Simulation summary

| Compound | Space group | Case | Functional | Cell volume per atom [A^3/atom] | lab value |
|---|---|---|---|---|---|
| LiZn | Pm-3m | - | PBE | 14.9 | LiZn (Fd-3m): volume 15.14 Å³/atom (diffraction) |
| InGaZnO4 | R3m, #160 | (0001)-plane biaxial strain: +0.8% | PBE | 12.3 | - |
| wurtzite InP | P63mc | - | MS2 | 25.7 | InP (F-43m): volume 25.41 Å³/atom (diffraction) |
| Ga2AlSb3 | P3m1, #156 | (10-10)-plane biaxial strain: -1% | PET-MAD-S 1.6 (machine-learned potential) | 28.7 | - |
| HfZr3C4 | P4/mmm | - | PBEsol | 12.6 | - |
| ordered Sn0.5Ge0.25Si0.25 | P-4m2, #115 | uniaxial strain ε = +0.5% along [110] | PBE | 29.0 | - |
| hexagonal La2O3 | - | (0001)-plane biaxial strain: +1% | PW91 | 16.8 | unstrained La2O3 (Ia-3): volume 18.62 Å³/atom (diffraction) |
| ordered Cd0.5Zn0.5Te | I-42d, #122 | - | PBE | 33.2 | - |